When H (space group I4/mmm) (P = 1 GPa) is calculated with LDA (remark: without LO-TO splitting), the highest-frequency Γ mode without LO–TO splitting is 4073 cm⁻¹. In experiments on H2 (P63/mmc) at ambient pressure, the highest zone-centre phonon is 4150 cm⁻¹ (coherent Raman spectroscopy of the Q1(0) vibron).
We ran r2SCAN+rVV10 on ordered W0.25Mo0.75S1.5Te0.5 (space group P3m1) (+2.4% (0001) biaxial strain, out-of-plane dimension fixed) (remark: without LO-TO splitting) and found that its highest-frequency Γ mode without LO–TO splitting is 443 cm⁻¹.
When ZrGeO4 (space group I41/a) (under biaxial strain of +4.5% in the (001) plane) is calculated with r2SCAN (remark: without LO-TO splitting), the highest-frequency Γ mode without LO–TO splitting is 729 cm⁻¹. Experimentally, unstrained ZrGeO4 (I41/a) has a highest zone-centre phonon of 802 cm⁻¹ (powder, Raman spectroscopy).
We ran BLYP+D3(BJ) on zinc-blende ZnS (+6.75% [110]/[001] shear strain) (remark: without LO-TO splitting) and found that its highest-frequency Γ mode without LO–TO splitting is 282 cm⁻¹. In the lab, unstrained ZnS (F-43m) shows a highest zone-centre phonon of 277.5 cm⁻¹ (16 K, Raman scattering).